Zn₂(BO₃)(OH) (P2₁) by HSE06 hybrid DFT → calculated Eg^dir 5.22 eV; vs measured: band gap 5.33 eV (powder, 295 K, diffuse reflectance)